Simulation summary

Crystal	Space group	System	Theory	Remark	net spin moment [μB per atom]	observed
Ni3Rh2	No. 71	-	r²SCAN+rVV10	-	0.90	-
NiYb2BaO5	-	slab model of the (100) surface, ≈7 Å thick, Ni → Pt substitution at the outermost Ni sites	r2SCAN	4f moments left out	0.11	-
Ni2LiNa3K2O4	No. 21	-	HSE06	-	0.17	-
hexagonal FeGe	P6/mmm	-	PBEsol+SOC	-	0.64	FeGe (cubic B20, P213): saturation moment per atom 0.5 μB
Sn2Mn3	No. 166	-	PBEsol	not the ground state	0.79	-
Al5V	-	slab model of the (10-10) surface, film thickness ca. 13 Å, Miller–Bravais indices {11-20} in the hexagonal parent, Tl substitution at the outermost Al positions	r2SCAN	doubtful	0.24	-
CoCr2Se4	C2/m	(001) surface, 16.3 Å film	SOGGA	-	0.96	-
PdCrAs	No. 62	(010) slab, 3.8-Å-thick slab	r²SCAN+SOC	-	1.25	-
NiPt3Fe2	No. 123	(110) slab, 3.8-Å-thick slab	HSE06	doubtful: the run may have ended in a false, metastable or unconverged electronic or spin state	1.50	-
MoMnAs	-	(110) film, about 8 Å thick (on the ordered crystal's own axes)	r2SCAN	doubtful	0.33	-
CoFeMnTi	No. 216	(110) slab, 6.1-Å-thick slab	r2SCAN	doubtful	1.52	-
ordered CoGa0.75Al0.25	No. 123	(110) slab, 4.0-Å-thick slab	PBEsol+SOC	-	0.33	-